Computed values

[DFT (LDA)] Ni4AgZn5 (space group P4/mmm), +1.5% uniaxial strain along [110], other dimensions held: N(E) within ~0.2 eV of E_F = 0.364 states/eV per atom
[HSE06@PBE] Ta2LiKO6 (space group R32, #155): theoretical E_g (direct) = 4.380 eV
[MS2] zinc-blende ZnS (space group F-43m, #216), -1% biaxial strain in the (111) plane: strain energy = 2.335 meV/atom, average in-plane stress (tensile positive) = -1.619 GPa
[r²SCAN+D3(BJ)] TiZrHf2O8 (space group C222, #21), +1.2% biaxial strain in the (001) plane: theoretical E_g (direct) = 3.466 eV
[MACE-MPA-0 (machine-learned potential)] cubic perovskite NbSrO3: bulk modulus K = 172 GPa
[DFT-PBEsol] Ag (space group I4/mmm, #139): volume = 16.8 Å3/atom [observed: Ag (Fm-3m): volume = 16.87 Å³/atom (diffraction)]
[r²SCAN+D3(BJ)] PtTe2 (space group P-3m1), +1% uniaxial strain along [0001]: average strain perpendicular to the loading direction = -0.140 %
[PET-MAD-S 1.6 (machine-learned potential)] MoW2O9 (space group Cmmm, #65), -1% uniaxial strain along [010]: volume = 14.8 Å3/atom
[DFT-PBE] CdTiO2Se (space group P4/mmm): N(E) within ~0.2 eV of E_F = 0.148 states/eV per atom
[PBE+D3(BJ)] α-Ga2O3 (space group R-3c, #167), at 6 GPa: theoretical E_g (direct) = 2.844 eV [observed: Ga2O3 (α (corundum), R-3c) at ambient pressure: smallest direct gap = 5.3 eV]
[DFT-r2SCAN] YLiS2 (space group R-3m, #166): theoretical band gap = 2.38 eV
[MACE-MPA-0+D3(BJ) (machine-learned potential)] Cd2SSe (space group Cm, #8), -1% biaxial strain in the (100) plane: volume = 26.9 Å3/atom